Simulation summary

We ran hybrid DFT (HSE06) on cubic Cd3 Se4 Zn1 [No. 215] and found that its E_f is -0.79 eV per atom. When orthorhombic Cr6 Hf2 Ta3 Zr1 [No. 65] is calculated with DFT (r2SCAN), the calculated density is 11.19 g/cm³, the mean NN distance is 2.717 Å, the length of lattice vector a is 4.487 Å, the b lattice parameter is 13.46 Å, the unit-cell edge length c is 6.401 Å and the average Cr-site bond length (14 nearest neighbors) is 2.940 Å. We ran BEEF-vdW on tetragonal As2 Hf1 Rh2 Zr1 [No. 115] (remark: without LO-TO splitting) and found that its highest-frequency Γ mode without LO–TO splitting is 222 cm⁻¹. When rhombohedral Bi1 Cl6 In1 Na2 [No. 146] is calculated with DFT (r2SCAN), the length of lattice vector a is 7.212 Å, the unit-cell edge length c is 19.35 Å, the calculated density is 3.329 g/cm³ and the mean NN distance is 2.778 Å. We ran BEEF-vdW on monoclinic Ag1 Au2 In1 [No. 12] and found that its mean density of states in a window of roughly ±0.2 eV centred on E_F is 0.337 states/eV per atom, its avg. Fermi velocity v_F is 11.33 10⁵ m/s, its polarization-averaged intraband plasma energy is 8.145 eV and its direction-averaged ρλ is 9.239 10⁻¹⁶ Ω m². When SnSiO4 [Cmmm] (-4.5% biaxial strain in the (001) plane) is calculated with SevenNet-l3i5 (machine-learned potential), the cell volume per atom is 9.6 Å^3/atom. When cubic La1 Mo1 O6 Ra2 [No. 225] (-1.5% (001) biaxial strain, out-of-plane dimension fixed) is calculated with r2SCAN+SOC, the mean density of states in a window of roughly ±0.2 eV centred on E_F is 0.402 states/eV per atom, the ΔE vs. the undeformed cell is 8.005 meV per atom and the avg. in-plane stress (+ = tension) is -5.411 GPa. When monoclinic Ni1 Si1 Zr1 [No. 12] is calculated with r2SCAN+rVV10, the mean density of states in a window of roughly ±0.2 eV centred on E_F is 0.690 states/eV per atom. We ran DFT (PBEsol) on Cd2PbS2Se [P1] and found that its reciprocal of the direction-averaged inverse hole effective mass is 0.371 m_e, its Voigt–Reuss–Hill shear modulus is 22.15 GPa, its Young's modulus (Voigt–Reuss–Hill average) is 54.18 GPa, its VRH Poisson's ratio is 0.223 and its polycrystalline longitudinal elastic wave velocity v_l is 2.999 km s⁻¹. When LaInTe2 [R3m] (-2% uniaxial strain along [11-20]) is calculated with DFT (r2SCAN), the cell volume per atom is 37.9 Å^3/atom. When rhombohedral Al2 Ga3 N3 P2 [No. 160] is calculated with PET-MAD-S 1.6 (machine-learned potential), the cell volume per atom is 14.3 Å^3/atom. We ran hybrid DFT (HSE06) on tetragonal Al1 Ga2 Ir3 [No. 123] (under biaxial strain of -0.75% in the (001) plane) and found that its lowest Γ-point phonon frequency excluding acoustic modes (imaginary reported as negative) is 74.52 cm⁻¹. When BaPAs [P21/m] is calculated with hybrid DFT (HSE06), the lowest Γ-point phonon frequency excluding acoustic modes (imaginary reported as negative) is 67.22 cm⁻¹. We ran r2SCAN+D3(BJ) on As1 Ga1 and found that its theoretical energy gap is 1.08 eV. Experiment gives As1 Ga1 (F-43m) a band gap of 1.42 eV (cubic, direct). When In2Ga3As4Sb [R3m] (+2% biaxial strain in the (0001) plane, other dimensions held) is calculated with PET-OMAD-S (machine-learned potential), the lowest Γ-point phonon frequency excluding acoustic modes (imaginary reported as negative) is 31.17 cm⁻¹. We ran DFT (r2SCAN) on rhombohedral Ag2 F6 Rb1 Rh1 [No. 148] (remark: without LO-TO splitting) and found that its highest-frequency Γ mode without LO–TO splitting is 517 cm⁻¹. We ran WC on hexagonal Al1 Cu7 [No. 187] (remark: doubtful) and found that its mean density of states in a window of roughly ±0.2 eV centred on E_F is 0.235 states/eV per atom. When monoclinic Hf3 S8 Sn1 [No. 3] is calculated with DFT (r2SCAN), the calculated density is 5.707 g/cm³, the mean NN distance is 2.515 Å, the length of lattice vector a is 5.763 Å, the b lattice parameter is 7.216 Å, the unit-cell edge length c is 6.372 Å and the β (conventional cell) is 90.45 deg. When tetragonal Be1 S2 Zn1 [No. 115] (under biaxial strain of +3% in the (001) plane) is calculated with DFT (r2SCAN), the cell volume per atom is 17.4 Å^3/atom. When In2AlBN4 [I-4] (+1% uniaxial strain along [110]) is calculated with hybrid DFT (HSE06), the theoretical lowest direct bandgap is 2.575 eV. When trigonal Hf2 Pt2 Se7 Te1 [No. 156] is calculated with rVV10, the bulk modulus B is 40 GPa. We ran DFT (PBEsol) on rhombohedral As1 Cd2 O6 Y1 [No. 146] and found that its cell volume per atom is 12.0 Å^3/atom. We ran DFT (PBEsol) on trigonal F6 Hg1 In1 Rb1 [No. 149] and found that its CBM effective mass is 0.71 m_e. When CsCl-type MgY is calculated with PET-OMAD-S (machine-learned potential), the cell volume per atom is 26.5 Å^3/atom. When it is measured, the volume is 27.37 Å³/atom (diffraction).